Simulation summary

According to DFT-LDA, tetragonal GaHg2AgTe4 (I-42m, tetragonal) (biaxially strained by +2.4% in the (001) plane) has a volume per atom of 32.0 Å3/atom.

At the SevenNet-0 (machine-learned potential) level, hexagonal FeVSb (P6_3/mmc, hexagonal) (uniaxial [1-100] strain of +3%) (remark: doubtful: the cells may differ in a second way, such as a distortion that only some of them made, so their differences needn't come from the stated change) shows a strain energy of -13.54 meV/atom and a σ (uniaxial, tension positive) of -5.782 GPa.

At the PET-OMAD-S (machine-learned potential) level, orthorhombic AlB4P4Sb (Imm2, orthorhombic) (remark: without LO-TO splitting) shows a highest-frequency Γ mode without LO–TO splitting of 729 1/cm.

At the PBEsol+D3 level, tetragonal ordered Mg0.5Cd0.5Te (P-4m2, tetragonal) (biaxially strained by +1.2% in the (001) plane) shows a strain energy of 0.879 meV/atom and an average in-plane stress (tensile positive) of 0.392 GPa.

According to GGA-PBEsol, hexagonal Au3BaB2 (P6/mmm, hexagonal) has a min. optical phonon freq. at Γ (imag. as negative) of 38.22 1/cm.

According to r²SCAN, trigonal Zn3Cu2 (P-3m1, trigonal) has a ρ(300 K) of 9.6 μΩ·cm. In experiments on Cu0.4Zn0.6 (alloy, γ, I-43m), the resistivity is 12 μΩ cm (298 K, approximate, read from composition curve).

At the HSE level, tetragonal RuFeCaGe2 (I-4m2, tetragonal) shows a formation energy from the elements of -0.46 eV atom⁻¹.

At the PBEsol+D3(BJ) level, tetragonal ordered Mg0.2Cd0.8Se (I-4, tetragonal) shows an electron effective mass of 0.10 m₀.

At the GGA-PBEsol level, orthorhombic SnCdSTe (Pmm2, orthorhombic) shows a bulk modulus of 38 GPa.

At the rVV10 level, monoclinic ordered SnHgS0.5TeSe0.5 (Pm, monoclinic) shows a volume per atom of 29.0 Å3/atom.

According to GGA-PBEsol, triclinic Hg6S2Te3Se (P1, triclinic) has a bulk modulus of 48 GPa.

According to r²SCAN, anhydrite (CaSO4) (Cmcm, orthorhombic) (uniaxial [100] strain of +0.8%) has an a of 7.062 Å, a lattice parameter b of 6.192 Å, a c lattice constant of 7.010 Å, a ρ_calc of 2.950 g/cm3, an average nearest-neighbor distance of 1.624 Å and a minimum first-shell distance around S of 1.479 Å. Experiment gives CaSO4 (Cmcm) a = 6.993, b = 6.242, c = 7.001 Å (diffraction, on the paper's own axes). Experiment gives unstrained CaSO4 (anhydrite, Cmcm) a density of 2.963 g/cm³ (299 K).

At the r²SCAN level, CrB-type CaSi (uniaxial [100] strain of -3%) shows a ρ(300 K) of 28.7 μΩ·cm. In experiments on unstrained CaSi (CrB type, Cmcm), the resistivity is 61.8 μΩ cm (300 K, four-point van der Pauw).

According to MS-PBEl, rhombohedral ordered Ba0.5Sr0.5TeO4 (R-3, rhombohedral) has a formation energy from the elements of -1.63 eV atom⁻¹.

At the GGA-PBEsol level, orthorhombic ordered Ga0.5Al0.5BN2 (Amm2, orthorhombic) shows a min. optical phonon freq. at Γ (imag. as negative) of 196.6 1/cm, an orientationally averaged electronic relative permittivity εr,∞ of 5.172 and a mean long-wavelength refractive index of 2.274.

At the r²SCAN level, cubic PtTi3 (Pm-3n, cubic) ((111) plane strained biaxially by +2%, remaining dimensions unchanged) shows a N(E) within ~0.2 eV of EF of 1.232 states/eV per atom, a strain energy of 13.74 meV/atom and an average in-plane stress (tensile positive) of 6.617 GPa.